DFT results

orthorhombic BaPt(010) surface (Cmcm) / r2SCAN+rVV10 / work function 2.14 eV
monoclinic Ag2Cs2S4Sn (P2/c) / DFT-r2SCAN / net magnetic moment 0.00 μB per atom
α-calcium metasilicate (C2/c) / DFT-r2SCAN / volume 13.2 Å³ per atom [experiment: volume 13.28 Å³/atom (diffraction)]
Ir Σ5(310) with Hf / PBE / boundary energy 0.498 J/m² / embrittling potency -1.01 eV per solute / segregation energy of the least bound solute -1.56 eV / boundary expansion 1.08 Å
cubic CrV (Pm-3m) / DFT-r2SCAN / net magnetic moment 0.35 μB per atom
tetragonal CuGeMg(111) surface (P4/nmm) / DFT-PBE / surface energy 0.86 J/m²
CrMn (Pm-3m) / r2SCAN+rVV10 / volume 13.8 Å³ per atom
trigonal Cr2N (dichromium nitride) (P-31m), (11-21) facet, alternative slab cut / DFT-r2SCAN / surface energy 1.72 J/m²
rhombohedral H6Mg5OsP2 (R-3m) / DFT-r2SCAN / volume 12.4 Å³ per atom
glaserite-type K3O8TmV2 / DFT-r2SCAN / depth of the self-trapped hole's level 1.88 eV / hole self-trapping energy 0.77 eV
orthorhombic Ca3Ge4Sc (Pmm2) / DFT-r2SCAN / volume 23.0 Å³ per atom
hexagonal B4Ir3Zr (P63/m) / DFT-r2SCAN / formation energy -0.57 eV per atom